DFT results

BaMnO3 (#186)
functional: r²SCAN+U
average volume per atom: 13.7 Å^3/atom
observed: BaMnO3 (P63/mmc): volume 13.03 Å³/atom (diffraction)

strontianite (SrCO3)
functional: HSE06 hybrid DFT
average volume per atom: 13.1 Å^3/atom
observed: volume 12.95 Å³/atom (diffraction)

KYbW2O8 (#15)
functional: DFT-LDA
average volume per atom: 12.4 Å^3/atom

Lu5In3 (P63/mcm)
functional: HSEsol
average volume per atom: 26.6 Å^3/atom

YNiSi3 (#65)
functional: rev-vdW-DF2
average volume per atom: 16.3 Å^3/atom
observed: YNiSi3 (Amm2): volume 16.59 Å³/atom (diffraction)

Ba6Al4(B6O13)(B6O14)(BO3)2 (#2)
functional: SCAN
average volume per atom: 12.5 Å^3/atom
observed: volume 12.44 Å³/atom (290 K, diffraction)

PdCrO2 (R-3m)
functional: r²SCANh
average volume per atom: 11.1 Å^3/atom

Ag8SnSe6 (#31)
functional: r²SCAN+D3
remark: it relaxed far from the starting structure
average volume per atom: 22.5 Å^3/atom
observed: volume 22.80 Å³/atom (diffraction)

chalcopyrite CuAlS2
functional: HSEsol
average volume per atom: 18.1 Å^3/atom
observed: volume 18.38 Å³/atom (diffraction)

cubic diamond (C), on the r2SCAN structure
functional: AFQMC
remark: in a supercell of 8 atoms, carried to the infinite crystal by the RPA
average volume per atom: 5.6 Å^3/atom
observed: volume 5.67 Å³/atom (313 K, diffraction)

hcp Tm (P63/mmc)
functional: r2SCAN meta-GGA
average volume per atom: 30.6 Å^3/atom
observed: volume 30.27 Å³/atom (diffraction)

La3Si2 (P4/mbm)
functional: MACE-MPA-0 (a learned potential that was trained on PBE), at its own relaxed structure and not DFT's
average volume per atom: 27.8 Å^3/atom

Y2C electride
functional: DFT-LDA
average volume per atom: 21.6 Å^3/atom
observed: volume 22.71 Å³/atom (diffraction)

LuAu2 (I4/mmm)
functional: r²SCAN+rVV10
average volume per atom: 19.4 Å^3/atom

MgAl2O4 spinel (#227)
functional: r2SCAN meta-GGA
average volume per atom: 9.4 Å^3/atom
observed: volume 9.87 Å³/atom (diffraction)

ferroelectric LiNbO3 (R3c)
functional: r²SCAN+rVV10
average volume per atom: 10.5 Å^3/atom
observed: volume 10.61 Å³/atom (293 K, diffraction)

delta3-MoN
functional: AM05
average volume per atom: 9.8 Å^3/atom
observed: volume 10.01 Å³/atom (diffraction)

beta-FeB (Pnma)
functional: DFT (PBEsol)
average volume per atom: 7.7 Å^3/atom
observed: volume 8.23 Å³/atom (300 K, diffraction)

zinc-blende GaSb (F-43m)
functional: PET-OMATPES (a learned potential that was trained on r²SCAN), at its own relaxed structure and not DFT's
average volume per atom: 28.8 Å^3/atom

Pb7Bi4Se13 (#12)
functional: rVV10
average volume per atom: 30.7 Å^3/atom
observed: volume 28.80 Å³/atom (300 K, diffraction)

PdH (Fm-3m)
functional: DFT (PBEsol)
average volume per atom: 8.4 Å^3/atom
observed: volume 8.12 Å³/atom (diffraction)

CdP4 (#14)
functional: optB86b-vdW
average volume per atom: 20.6 Å^3/atom
observed: volume 20.67 Å³/atom (diffraction)

Au2HfAl (Fm-3m)
functional: AM05
average volume per atom: 17.4 Å^3/atom

ThSi2-type BaGe2 (#141)
functional: revPBE+D3
average volume per atom: 27.3 Å^3/atom
observed: volume 27.76 Å³/atom (diffraction)